{"compound": "vacancy-ordered double perovskite Cs2TeBr6", "space_group": "Fm-3m", "method": "r2SCAN", "crystal density [g/cm3]": 4.271, "mean distance to the closest neighbouring atom [Å]": 2.988, "unit-cell parameter a [Å]": 11.07, "mean bond length between the Te site and its 6 nearest neighbours [Å]": 2.724, "expt.": "a = 10.869 Å (powder, synchrotron X-ray diffraction)"}
{"compound": "Hf₂Nb₃RuN₆", "space_group": "Amm2, No. 38", "method": "r2SCAN", "crystal density [g/cm3]": 10.27, "mean distance to the closest neighbouring atom [Å]": 2.110, "unit-cell parameter a [Å]": 5.471, "lattice parameter b [Å]": 3.035, "lattice parameter c [Å]": 15.99, "mean bond length between the Ru site and its 6 nearest neighbours [Å]": 2.354}
{"compound": "CoPt₂Ni₆", "space_group": "C2/m, No. 12", "method": "PBEsol", "crystal density [g/cm3]": 12.81, "mean distance to the closest neighbouring atom [Å]": 2.475, "unit-cell parameter a [Å]": 10.76, "lattice parameter b [Å]": 3.567, "lattice parameter c [Å]": 5.714, "conventional unit cell angle β [deg]": 108.7}
{"compound": "Cu₂HgSnS₄", "space_group": "Ama2, No. 40", "method": "r2SCAN", "crystal density [g/cm3]": 5.550, "mean distance to the closest neighbouring atom [Å]": 2.333, "unit-cell parameter a [Å]": 7.836, "lattice parameter b [Å]": 7.858, "lattice parameter c [Å]": 11.17, "expt.": "Cu2HgSnS4 (tetragonal, I-42m): density 5.66 g/cm³ (X-ray density)"}
{"compound": "RbKH₂I₄", "space_group": "I422, No. 97", "system": "I422 order with 33% unlike pairs", "method": "HSE06", "crystal density [g/cm3]": 3.478, "mean distance to the closest neighbouring atom [Å]": 2.378, "unit-cell parameter a [Å]": 8.156, "lattice parameter c [Å]": 27.31}
{"compound": "RaFe₂Bi₂", "space_group": "I4/mmm, No. 139", "method": "PBEsol", "crystal density [g/cm3]": 9.892, "mean distance to the closest neighbouring atom [Å]": 2.874, "unit-cell parameter a [Å]": 3.871, "lattice parameter c [Å]": 16.93, "mean bond length between the Fe site and its 4 nearest neighbours [Å]": 2.687}
{"compound": "Rb₂CaF₂I₂", "space_group": "I4/mmm, No. 139", "method": "r2SCAN", "crystal density [g/cm3]": 4.048, "mean distance to the closest neighbouring atom [Å]": 2.810, "unit-cell parameter a [Å]": 4.743, "mean bond length between the F site and its 2 nearest neighbours [Å]": 2.372}
{"compound": "ZrPt₂S₃Se₃", "space_group": "P3m1, No. 156", "method": "r²SCAN+D3(BJ)", "crystal density [g/cm3]": 7.159, "mean distance to the closest neighbouring atom [Å]": 2.505, "unit-cell parameter a [Å]": 3.647, "lattice parameter c [Å]": 16.40, "mean bond length between the Zr site and its 6 nearest neighbours [Å]": 2.662}
{"compound": "CaGa2S4", "space_group": "I422", "method": "r2SCAN", "crystal density [g/cm3]": 3.296, "mean distance to the closest neighbouring atom [Å]": 2.397, "unit-cell parameter a [Å]": 7.216, "lattice parameter c [Å]": 5.955, "mean bond length between the Ga site and its 4 nearest neighbours [Å]": 2.286}
{"compound": "RuCuC₅N₆O", "space_group": "I4mm, No. 107", "method": "r2SCAN", "crystal density [g/cm3]": 1.825, "mean distance to the closest neighbouring atom [Å]": 1.259, "unit-cell parameter a [Å]": 7.274, "lattice parameter c [Å]": 11.17, "d_avg (Ru site to first-shell neighbours) [Å]": 1.771}
{"compound": "Mg₃CdSn₂S₆", "space_group": "P4mm, No. 99", "method": "r²SCAN+rVV10", "crystal density [g/cm3]": 3.459, "mean distance to the closest neighbouring atom [Å]": 2.530, "unit-cell parameter a [Å]": 4.911, "lattice parameter c [Å]": 12.24, "mean bond length between the S site and its 4 nearest neighbours [Å]": 2.589}
{"compound": "BaSr₂Bi₂O₆", "space_group": "I4/mmm, No. 139", "method": "HSE06", "crystal density [g/cm3]": 6.811, "mean distance to the closest neighbouring atom [Å]": 2.258, "unit-cell parameter a [Å]": 4.524, "lattice parameter c [Å]": 19.69, "mean bond length between the Bi site and its 5 nearest neighbours [Å]": 2.219}
{"compound": "Pt2AgCu3Al2", "space_group": "R3m", "method": "r2SCAN", "crystal density [g/cm3]": 11.28, "mean distance to the closest neighbouring atom [Å]": 2.555, "unit-cell parameter a [Å]": 4.253, "lattice parameter c [Å]": 20.94, "d_avg (Pt site to first-shell neighbours) [Å]": 2.733}
{"compound": "V₂Ir₃Ag", "space_group": "P4/mmm, No. 123", "method": "r2SCAN", "crystal density [g/cm3]": 14.99, "mean distance to the closest neighbouring atom [Å]": 2.601, "unit-cell parameter a [Å]": 2.810, "lattice parameter c [Å]": 11.03, "mean bond length between the Ag site and its 12 nearest neighbours [Å]": 2.887}
{"compound": "Au₃Sn", "space_group": "Fm-3m, No. 225", "method": "PBEsol", "crystal density [g/cm3]": 15.75, "mean distance to the closest neighbouring atom [Å]": 2.896, "unit-cell parameter a [Å]": 6.688, "mean bond length between the Au site and its 8 nearest neighbours [Å]": 2.896}
{"compound": "Cs₆O₂ClBr", "space_group": "Cmmm, No. 65", "method": "PBEsol", "crystal density [g/cm3]": 4.394, "mean distance to the closest neighbouring atom [Å]": 3.015, "unit-cell parameter a [Å]": 10.95, "lattice parameter b [Å]": 10.96, "lattice parameter c [Å]": 5.946, "mean bond length between the Cs site and its 2 nearest neighbours [Å]": 2.893}